DFT results

HSE06 gives orthorhombic NiGe (space group Pnma) a volume per atom of 13 Å^3/atom. In experiments on it, the volume is 13.40 Å³/atom (diffraction).
BEEF-vdW gives MgZn2Se3 (space group P3m1) a formation energy per atom of -0.9 eV/atom.
PET-MAD-S 1.6 (machine-learned potential) predicts that Cd2Zn2STe2Se (space group Pm) has a volume per atom of 28 Å^3/atom.
PBEsol+DMFT gives BaSrCrTaO6 (space group F-43m) (P = 2 GPa) (remark: not the ground state) a highest long-lived on-site d-electron moment in the paramagnetic (PM) phase of 2.892 Bohr magnetons and a max. instantaneous d moment of 3.043 Bohr magnetons.
HSE06+D3 gives PbCl4 (space group I-42m) (P = 4.5 GPa) a calculated E_g (direct) of 2.718 eV.
WC predicts that TaNi6Sn (space group P4/mmm) (remark: doubtful: it includes the strain energy of another functional's geometry) has a formation energy per atom of -0.3 eV/atom.
r2SCAN gives CaBiF5 (space group C2/c) a mean bond length at the Ca site for 8-fold coordination of 2.484 Å.
TM gives Ni5GeAl (space group P4/mmm) a volume per atom of 12 Å^3/atom.
r²SCAN+SOC predicts that Sr4AgAs (space group P2/m) has a calculated band gap E_g of 0.0 eV.
evGW0@r²SCAN gives Al8NP7 (space group P-4m2) a calculated band gap E_g of 1.7 eV.
r²SCAN-L gives Hf4AgCu (space group P4/mmm) a calculated band gap E_g of 0.0 eV.
PBEsol gives Rb2TaSCl5 (space group I4mm) a shear modulus (VRH average) of 6.85 GPa, a Hill Young's modulus E_H of 17.49 GPa, a second-order elastic constant C11 of 27.18 GPa, a second-order elastic constant C12 of 5.69 GPa and a second-order elastic constant C13 of 8.63 GPa.
PBEsol predicts that ScPdIn2 (space group P4/mmm) has a formation energy per atom of -0.5 eV/atom.
vdW-DF3-opt1 gives Ga2TeS (space group P63mc) (at 4 GPa) (remark: without LO-TO splitting) a top zone-centre optical mode of 325 1/cm.
BEEF-vdW predicts that Na3LiCl3Br (space group P4/mmm) has a v_t (polycrystal) of 2.621 km/s and a Debye temperature (elastic) of 304.3 K.
PBEsol predicts that KCuCl2 (space group I-42d) (+0.75% biaxial strain parallel to (001)) has a strain energy per atom of 0.412 meV atom⁻¹ and an average of the two in-plane principal stresses (tension taken as positive) of 0.377 GPa.